Simulation summary

Crystal	Space group	System	Functional	Remark	Result	experiment
Ni<sub>7</sub>AlGe<sub>2</sub>	I4/mmm	+1.5% biaxial strain in the (001) plane	DFT (r2SCAN)	-	unit-cell parameter a 3.743 Å; cell length c 17.66 Å; mass density 7.826 g/cm3; average nearest-neighbor distance ⟨d<sub>NN</sub>⟩ 2.360 Å; minimum first-shell coordination distance d<sub>min</sub> of Al 2.476 Å; longest center-to-vertex distance in the Al coordination polyhedron 2.646 Å	-
Sc<sub>4</sub>BiS<sub>3</sub>	Pmmm	-	DFT-PBEsol	-	calculated band gap E<sub>g</sub> 0.00 eV	-
FeB<sub>4</sub> (iron tetraboride)	Pnnm	+3% uniaxial strain along [010], other dimensions held	MACE-MPA-0 (machine-learned potential)	-	elastic strain energy 13.24 meV/atom; σ<sub>uniaxial</sub> (tensile > 0) 19.33 GPa	-
Sr<sub>3</sub>TiSnO<sub>7</sub>	I4mm	-	DFT (r2SCAN)	-	average volume per atom 13.6 Å3/atom	-
Ge<sub>7</sub>Sn	P-43m	-	DFT (LDA)	-	formation energy per atom 0.03 eV/atom	-
Rb<sub>3</sub>AgNa<sub>2</sub>Li<sub>2</sub>Te<sub>4</sub>	Fmm2	-	hybrid DFT (HSE06)	-	formation energy per atom -0.94 eV/atom	-
InSb (indium(III) antimonide)	-	-	hybrid DFT (HSE06)	-	calculated lowest direct bandgap 0.310 eV	band gap 0.16 eV
Ca2GdIn9	I4/mmm	-	DFT (r2SCAN)	-	average volume per atom 25.3 Å3/atom	-
TaW3Cu2	Cmmm	+3% uniaxial strain along [010], other dimensions held	DFT-PBEsol	-	calculated band gap E<sub>g</sub> 0.00 eV	-
Ru<sub>3</sub>CoAl<sub>4</sub>	I4/mmm	-	HSEsol	-	calculated band gap E<sub>g</sub> 0.00 eV	-
TaNbRu<sub>2</sub>Co<sub>2</sub>	Imm2	-	PET-OMat-S (machine-learned potential)	without LO-TO splitting	highest optical phonon frequency at Γ 329 cm-1	-
KLiWO<sub>4</sub> (lithium potassium tungstate)	I-4	-	evGW0@r2SCAN	-	calculated lowest direct bandgap 7.672 eV	-
CrMoB<sub>4</sub>	P6/mmm	-	DFT-PBEsol	-	mass density 6.576 g/cm3; average nearest-neighbor distance ⟨d<sub>NN</sub>⟩ 1.925 Å; unit-cell parameter a 2.996 Å; cell length c 12.42 Å; average Mo-site bond length (12 nearest neighbors) 2.387 Å	-
RuNiCu<sub>5</sub>Al	Pmm2	at 8 GPa	LAK	-	average DOS within approximately ±0.2 eV of the Fermi level 0.689 states/eV per atom	-
Cr<sub>4</sub>BC	I422	-0.8% biaxial strain in the (001) plane	DFT-PBEsol	-	average DOS within approximately ±0.2 eV of the Fermi level 0.845 states/eV per atom; elastic strain energy 2.212 meV/atom; ⟨σ<sub>∥</sub>⟩ (tension positive) -4.785 GPa	-
thortveitite-type magnesium pyroarsenate	-	-	mTASK	-	harmonic mean of the directional hole effective masses 1.538 m_0; median ħω of optical transitions 13.20 eV	-
Ge<sub>2</sub>SnSSe<sub>2</sub>	C2	C2 order with 56% unlike pairs	DFT-PBEsol	doubtful: it relaxed to a cell whose proportions differ from the given one's by over 8%	calculated band gap E<sub>g</sub> 0.00 eV	-
PbSiGe2	Pmm2	-	DFT-PBEsol	-	formation energy per atom 0.24 eV/atom	-
Ga<sub>3</sub>Cu<sub>3</sub>SeS<sub>5</sub>	P31m	-	PET-OMat-S (machine-learned potential)	-	formation energy per atom -0.38 eV/atom	-
Ti<sub>5</sub>Cu<sub>6</sub>Al	Immm	-	optB88-vdW+SOC	-	average DOS within approximately ±0.4 eV of the Fermi level 0.933 states/eV per atom; max. atomic spin moment m<sub>s</sub> 0.827 Bohr magnetons; max. abs. orbital moment on a single atom 0.007 Bohr magnetons	-
C<sub>10</sub>H<sub>14</sub>MgN<sub>4</sub>O<sub>8</sub>	P-1	-	r2SCAN+D3(BJ)-ATM	-	calculated lowest direct bandgap 3.561 eV	-
V<sub>2</sub>Cr<sub>2</sub>Al<sub>5</sub>	Immm	+2% biaxial strain in the (001) plane, other dimensions held	rVV10	-	magnetization M 0.21 μ_B/atom	-
Sr4Al5Zn	Amm2	-	hybrid DFT (HSE06)	-	formation energy per atom -0.21 eV/atom	-
Mn<sub>3</sub>Sn<sub>2</sub>	Pnma	-1.5% biaxial strain in the (001) plane	hybrid DFT (HSE06)	-	magnetization M 2.48 μ_B/atom	-
Hf3TiTa4Si4	Amm2	-3% uniaxial strain along [010]	BEEF-vdW	-	average volume per atom 17.2 Å3/atom	-
In<sub>2</sub>Ga<sub>3</sub>P<sub>5</sub>	Cm	-1.2% uniaxial strain along [010]	SevenNet-0+D3(BJ) (machine-learned potential)	-	average volume per atom 22.0 Å3/atom	-
Co<sub>5</sub>Al<sub>6</sub>	Immm	-	r2SCAN+rVV10	-	average volume per atom 12.1 Å3/atom	-
Pb<sub>3</sub>GeO<sub>8</sub>	P2	-3% biaxial strain in the (001) plane	DFT (r2SCAN)	-	⟨σ<sub>∥</sub>⟩ (tension positive) -7.685 GPa	-
MnB<sub>4</sub> (manganese tetraboride)	Pnnm	+1.5% uniaxial strain along [100]	DFT-PBEsol	-	average volume per atom 7.2 Å3/atom	unstrained MnB4 (C2/m): volume 7.33 Å³/atom (diffraction)
Zr<sub>7</sub>W<sub>6</sub>O<sub>30</sub>	P3	-	hybrid DFT (HSE06)	-	formation energy per atom -2.69 eV/atom	-
Ba3SrZn3H14	P31m	-	GLLB-SC	-	calculated band gap E<sub>g</sub> 2.80 eV	-
Y<sub>2</sub>Mn<sub>2</sub>Ga<sub>2</sub>B	C2/m	-	r2SCAN+SOC	-	average DOS within approximately ±0.2 eV of the Fermi level 0.577 states/eV per atom	-